Calculated properties

With DFT-PBEsol, we obtain for N substituting for O (site 1 of 3) in GeSi3O8 in C2/m (1 in 24) a calculated width of the largest electronic gap close to EF of 3.060 eV and a calculated E_LUMO − E_HOMO of 0.598 eV.
Calculations on the Ga_Cd defect (next to 1 S and 5 Se) in ordered PbCdS0.5Se1.5 in Pm (with 25% gallium) with DFT-r2SCAN yield a calculated E_LUMO − E_HOMO of 0.000 eV.
Calculations on Hf2TaNb2N5 in Imm2 with DFT (LDA) yield a calculated band gap of 0.00 eV.
Calculations on the (100) surface of Nb2As3P in C2/m (13.8 Å film) with DFT-PBE yield a surface energy per unit area of 0.96 J/m².
With DFT-PBEsol, we obtain for the (100) surface of NaCuSe in P4/nmm (8.1 Å film) an E_vac − E_CBM of 3.18 eV.
With DFT (LDA), we obtain for a GaAlNP(11-20) slab in R3m (5.3 Å thick film) a surface energy per unit area of 0.97 J/m².
With LAK, we obtain for the neutral Mg_Zn defect in ordered Mg0.5Zn0.5O in R3m (calculated in a cell of 28 atoms) a calculated width of the largest electronic gap close to EF of 2.658 eV and a calculated E_LUMO − E_HOMO of 2.658 eV. Measurements on Mg0.5Zn0.5O (alloy, P63mc) find a band gap of 4.5 eV (film).
Calculations on the (11-20) surface of Mg2CdZnO4 in P3m1 (4.9 Å film) with PBE0@PBE yield a calculated band gap of 4.18 eV.
With optB88-vdW, we obtain for the Zn_Cu defect in Nb2CuAl in Pmmm (25% Zn doping, +1% biaxial strain in the (001) plane ({100} in the parent tetragonal cell)) a D(E) averaged from about 0.4 eV below to about 0.4 eV above EF of 0.603 states/eV per atom.
With DFT-PBE, we obtain for the neutral V_Ti defect in TiSiC2 in P63mc (calculated in a cell of 32 atoms) an average outward displacement of the defect's nearest neighbors of 0.100 angstrom and a maximum host-atom displacement Δr_max of 0.201 angstrom.
Calculations on a FeB-type hafnium monosilicide(100) slab (6.8 Å thick film) with DFT (LDA) yield a surface energy per unit area of 2.77 J/m².
Calculations on Ti3TaNb2C6 in P2/m with PET-OMAD-S (machine-learned potential) yield a Voigt–Reuss–Hill shear modulus of 157.6 GPa, a Young's modulus E in the Hill approximation of 392.3 GPa, a highest Γ-point phonon frequency of the simulation cell of 677.1 cm^-1, a mixing energy relative to TiTaC2 and TiNbC2 in the P2/m structure of 0.122 meV per atom, an isotropic Poisson ratio (VRH) of 0.244 and a polycrystalline longitudinal elastic wave velocity vl of 7.774 km/s.
With DFT-PBEsol, we obtain for a (001)-oriented film of aluminum tantalate (around 10 Å in thickness) a unit cell dimension a of 4.537 angstrom, a unit-cell parameter b of 5.466 angstrom, a mean nearest-neighbor separation of 1.870 angstrom and a z_max − z_min of the atomic positions of 8.983 angstrom.
With DFT-PBE, we obtain for Mo2AsP in Pmn21 a lowest optical phonon frequency at Γ (imaginary shown as negative) of 135.1 cm^-1.
Calculations on ordered Ta0.5Nb0.5S0.5Se1.5 in P3m1 with DFT-PBE (remark: doubtful) yield a D(E) averaged from about 0.4 eV below to about 0.4 eV above EF of 0.673 states/eV per atom.
With DFT-PBEsol, we obtain for a neutral O interstitial in Hf3Zr2N5 in R-3m (40-atom cell, from the pure elements) a defect formation energy of -0.16 eV.
Calculations on W2MoSi6 in C222 with PET-MAD-S 1.6 (machine-learned potential) yield a lowest optical phonon frequency at Γ (imaginary shown as negative) of 150.8 cm^-1.
With DFT-PBEsol, we obtain for the (001) surface of rammelsbergite (NiAs2) in Pnnm (3.6 Å film) a WF of 5.14 eV.
With DFT-r2SCAN, we obtain for the N_O defect (site 3 of 3) in tantalum pentoxide in Cmmm (1 out of 20) a total magnetization of the cell of 1 μB and a maximum local spin moment of 0.588 μB.
With DFT-PBEsol, we obtain for a C54-titanium disilicide(100) slab (7.2 Å thick film) a WF of 3.92 eV. As measured, TiSi2 (Fddd) has a work function of 3.95 eV.
With PET-OMAD-S (machine-learned potential), we obtain for Ta2NbSi6 in C222 a formation energy of -0.61 eV atom⁻¹.
With optB88-vdW, we obtain for Pt6GeGa2 in P-6 a D(E) averaged from about 0.4 eV below to about 0.4 eV above EF of 0.457 states/eV per atom.
With HSE06@PBE, we obtain for the (110) surface of zinc-blende SiGe in F-43m (15.9 Å film, hydrogen-capped) a calculated lowest direct bandgap of 1.516 eV.
Calculations on a 2D sheet of BaHfSe6 with DFT-PBE (remark: doubtful) yield a WF of 6.17 eV.
Calculations on the (001) surface of TeO2 in P43212 (5.6 Å film) with DFT-PBEsol yield a surface energy per unit area of 0.98 J/m².
With r2SCAN+rVV10, we obtain for CaMg3Cl8 in C2/m an average volume per atom of 23.5 Å^3/atom.
Calculations on a (0001) film of SiO2 (about 13 Å thick, with Se for the outermost O) with DFT (LDA) yield a calculated lowest direct bandgap of 2.324 eV.
Calculations on the Ge_P defect in Al2NP in R3m (with 7.69% germanium) with DFT-HSE06 (remark: doubtful) yield a total magnetization of the cell of 1 μB.
Calculations on the (010) surface of LaLuO3 in P21/m (7.5 Å film) with DFT-r2SCAN (remark: doubtful: the cells may differ in a second way, such as a distortion that only some of them made, so their differences needn't come from the stated change) yield a VBM depth below vacuum of 4.36 eV.
Calculations on cubic perovskite potassium nickel trifluoride with r2SCAN0 yield a net spin moment of 0.40 μ_B/atom.
With HSE06@PBE, we obtain for the (010) surface of MgSiSb2 in Pna21 (9.0 Å film) an E_vac − E_CBM of 3.93 eV.
With DFT-PBEsol, we obtain for the neutral O_i defect in ordered Sn0.5Si1.5GeC in R3m (calculated in a cell of 32 atoms) a maximum host-atom displacement Δr_max of 0.435 angstrom.